Simulation summary

Compound, Symmetry, Theory, Remark, Result, expt.
CsCl-type TlY, No. 221, DFT-PBEsol, -, volume per atom 26 Å³ per atom, volume = 26.39 Å³/atom (diffraction)
HfZrC2, P4/mmm, DFT-r2SCAN, without LO-TO splitting, ω_max(Γ) 567 cm⁻¹, -